First-principles data

When Sc2C3(110) surface (I-43d) is calculated with DFT (r2SCAN), the WF is 3.77 eV.

We ran DFT (r2SCAN) on Co6C9Te8 (P-3m1) (remark: the magnetic order is undecided) and found that its magnetic moment is 0.00 μB per atom.

We ran DFT (r2SCAN) on Y3In3Sb2O14 (C2/m) and found that its shear elastic modulus is 91 GPa and its modulus of elasticity is 233 GPa.

Experiment gives NiS (R3m) a volume of 13.96 Å³/atom (diffraction). We ran DFT (r2SCAN) on NiS (Pm-3m) and found that its atomic volume is 14.6 A^3/atom.

When NdBiTeO6 (P212121) (temperature: 300) is calculated with Boltzmann equation in r²SCAN, the average lattice thermal conductivity at 300 K (r2SCAN) is 1.84 W m-1 K-1, the minimum principal component of κph(300 K) from the BTE at the r²SCAN level is 1.78 W m-1 K-1, the r2SCAN Boltzmann-transport lattice thermal conductivity anisotropy (highest/lowest direction) at 300 K is 1.06, the r2SCAN average phonon linewidth-to-frequency ratio at 300 K is 2.5 % and the proportion of κL due to wave-like phonon tunnelling at 300 K (Boltzmann equation, r2SCAN) is 20.65 %.

We ran hybrid DFT (HSE06) on Hg5CdS6 (C2) (anion: S) and found that its hydrolysis reaction energy ΔE for H2S generation is 0.75 eV per H₂O.

We ran phonons alone in r²SCAN, at 300 K on ScTi2B4C (R-3m) (spin-orbit: if heavy) and found that its phonon-limited electrical resistivity at 300 K is 9.75 μΩ·cm and its electron mean free path λ at 300 K (r2SCAN, with any SOC correction) is 17.7 nm.

We ran DFT (r2SCAN) on HfMnB4 (Cmmm) and found that its mass density is 8.74 g/cm³, its E_compound − E_competing phases is 34 meV/atom, its cohesive energy is 6.40 eV/atom and its Fermi-level density of states is 0.24 per eV per atom.

When CrB4O6N (P63/m) is calculated with r²SCAN+U, the shear elastic modulus is 89 GPa and the modulus of elasticity is 226 GPa.

When Ba2PbSc2S6 (C2/c) is calculated with DFT (r2SCAN), the atomic volume is 25.1 A^3/atom.

When ZrSn2O6 (C2/m) is calculated with DFT (r2SCAN), the ion-clamped dielectric constant (r²SCAN) is 4.03.

We ran r²SCANh on Ge2WO6 (Cc) and found that its ΔHf is -1.81 eV/atom.

We ran an index that was given by hand on Ba2RuH6 (Fm-3m) (gap: HSE06, wavelength: 193, period: 100, width: 30, height: 150) (remark: with an index that was given by hand) and found that its extinction ratio of the wire grid at 193 nm is 59.8 dB, its 193 nm transmittance as a wire-grid polarizer is 28 %, its film RI at 193 nm is 2.20 and its k_film(193 nm) is 1.17.

When TaVO5 (Cc) is calculated with r²SCAN+U+rVV10, the mass density is 6.71 g/cm³ and the E_compound − E_competing phases is 34 meV/atom.

When SrSnIr2O6 (C2/m) is calculated with hybrid DFT (HSE06), the ΔHf is -1.44 eV/atom.

We ran DFT (r2SCAN) on BiRuF6 (R-3) and found that its mass density is 5.83 g/cm³, its E_compound − E_competing phases is 69 meV/atom and its cohesive energy is 3.90 eV/atom.

When Ba2Fe2SiO7 (Cmm2) is calculated with r²SCAN+U, the shear elastic modulus is 37 GPa and the modulus of elasticity is 98 GPa.

We ran DFT (r2SCAN) on CaMgMn2O4 (Pc) and found that its minimum optical phonon frequency at q = 0 is 88 cm⁻¹.

When SrAl2GeO6 (P21/c) is calculated with r²SCAN, without spin-orbit coupling, over all directions, the average electron effective mass is 0.43 m_e.

When NOF3 (P-3m1) is calculated with r²SCAN+rVV10, the magnetic moment is 0.00 μB per atom.

When Dy2Se3 (Pnma) is calculated with DFT (r2SCAN) (remark: 4f moments left out), the magnetic moment is 0.00 μB per atom.

When Ag3BO3 (R-3c) is calculated with hybrid DFT (HSE06), the ΔHf is -0.94 eV/atom.

When Sn3SeS2 (Pnma) (temperature: 900, bands: hse06, carriers: electrons, doping: 19) is calculated with AMSET without the carriers' screening of phonons (r²SCAN's bands fitted to HSE06's, with spin-orbit coupling), the Seebeck coefficient calculated with AMSET at 900 K and an electron concentration of 10¹⁹ cm⁻³ is -303 μV K⁻¹, the n-type PF_max at 900 K calculated with AMSET is 17.7 μW/(cm K²), the n-type PF_max at 900 K (AMSET, best axis) is 41.5 μW/(cm K²), the AMSET peak σS² along the most favourable axis divided by σS² along the least favourable axis at equal n-type doping and 900 K is 6.0 and the peak n-type ZT at 900 K with an assumed lattice thermal conductivity is 0.62.

We ran G₀W₀@r²SCAN (with r²SCAN's spin-orbit coupling added) on rhombohedral Sb2Se3 (R-3m) and found that its smallest direct bandgap in single-shot GW (G₀W₀) with spin–orbit effects is 0.21 eV and its calculated Eg,dir − Eg (G0W0+SOC) is 0.00 eV.